DFT results

Th2SbN2 (I4/mmm), -2% biaxial strain in the (001) plane
functional: CHGNet 0.3.0 (machine-learned potential)
volume: 22 Å³/atom
experimental value: unstrained Th2SbN2 (I4/mmm): volume 22.25 Å³/atom (diffraction)

InSc3N4 (P-6m2)
functional: PBE
volume: 14 Å³/atom

hcp ruthenium, under an applied pressure of 8 GPa
functional: PET-OMAD-S (machine-learned potential)
volume: 13 Å³/atom
experimental value: Ru (P63/mmc) at ambient pressure: volume 13.55 Å³/atom (diffraction)

orthorhombic NbFePb2O6 (Pmm2), ↑↓↑↓ spin stacking of (001) planes
functional: PBEsol
volume: 13 Å³/atom

Ag5Cl4Br (C2/m)
functional: MACE-MPA-0 (machine-learned potential)
volume: 23 Å³/atom

tetragonal LaC2 (I4/mmm), +0.8% uniaxial strain along [001]
functional: WC
volume: 17 Å³/atom
experimental value: unstrained LaC2 (I4/mmm): volume 16.95 Å³/atom (diffraction)

SrCuOS (Cmcm)
functional: r2SCAN+rVV10
volume: 19 Å³/atom

trigonal SnSi2Ge3 (P3m1)
functional: revPBE
volume: 26 Å³/atom

MgInAlO4 (R3m), at 4 GPa
functional: PBEsol
volume: 11 Å³/atom

δ-titanium nitride, under an applied pressure of 9 GPa
functional: LDA
volume: 9 Å³/atom
experimental value: TiN (Fm-3m) at ambient pressure: volume 9.51 Å³/atom (diffraction)

tetragonal VKRb2O8 (I-42m)
functional: MACE-MPA-0 (machine-learned potential)
volume: 17 Å³/atom

orthorhombic Ni2SiAs (Pmn21)
functional: PBE
volume: 13 Å³/atom

tetragonal Sn3SrBa2O9 (P4/mmm)
functional: PW91
volume: 15 Å³/atom

cubic Zn4SeO7 (F-43m)
functional: LDA
volume: 12 Å³/atom

tetragonal SnZnO2 (P4mm)
functional: PBE+D3(BJ)
volume: 17 Å³/atom

LiSbHf2O6 (I-42m), at 8 GPa
functional: SevenNet-0 (machine-learned potential)
volume: 12 Å³/atom

KCo2In9 (P6/mmm)
functional: r2SCAN
volume: 23 Å³/atom
experimental value: volume 23.63 Å³/atom (293 K, diffraction)

orthorhombic Zn5S2Se2Te (Imm2)
functional: PBEsol
volume: 22 Å³/atom

calcite-type aluminum orthoborate
functional: PET-OMat-S (machine-learned potential)
volume: 8 Å³/atom
experimental value: volume 7.91 Å³/atom (diffraction)

rhombohedral Fe2BiScO6 (R3), biaxial ε∥ = -3%, (0001) plane
functional: LDA
volume: 10 Å³/atom

InGa2AlAs4 (Pm)
functional: PBE+D3
volume: 25 Å³/atom

monoclinic VMoNb2O8 (Pm)
functional: MACE-MPA-0 (machine-learned potential)
remark: doubtful: it relaxed to a cell whose proportions differ from the given one's by over 8%
volume: 12 Å³/atom

2H-copper indium oxide (P63/mmc)
functional: rVV10
volume: 14 Å³/atom
experimental value: CuInO2 (R-3m): volume 13.60 Å³/atom (diffraction)

orthorhombic Si3Ge5 (Pmm2)
functional: Tersoff (force field)
volume: 22 Å³/atom

triclinic Cd3ZnS3Se (P1)
functional: PBEsol
volume: 24 Å³/atom

MnFe2Pt4Ni5 (Pmm2), +1.5% uniaxial strain along [100]
functional: PET-OMat-S (machine-learned potential)
volume: 13 Å³/atom

orthorhombic Hg2K (Imma), uniaxial strain ∥ [100]: -2.4%
functional: PET-MAD-S 1.6 (machine-learned potential)
volume: 32 Å³/atom
experimental value: unstrained Hg2K (Imma): volume 30.55 Å³/atom (diffraction)

orthorhombic Ti4SiAl3 (Cmmm)
functional: PET-OMAD-S (machine-learned potential)
volume: 15 Å³/atom

CdZnSiTe4 (C2)
functional: PBEsol
volume: 31 Å³/atom

RuCoNi2Al4 (R-3m), +1.6% biaxial strain in the (0001) plane
functional: PBE
volume: 13 Å³/atom

rhombohedral strontium subnitride (R-3m)
functional: LAK
volume: 30 Å³/atom

cubic FeTi (Pm-3m), under an applied pressure of 8 GPa
functional: PBE
volume: 12 Å³/atom
experimental value: FeTi (Pm-3m) at ambient pressure: volume 13.18 Å³/atom (diffraction)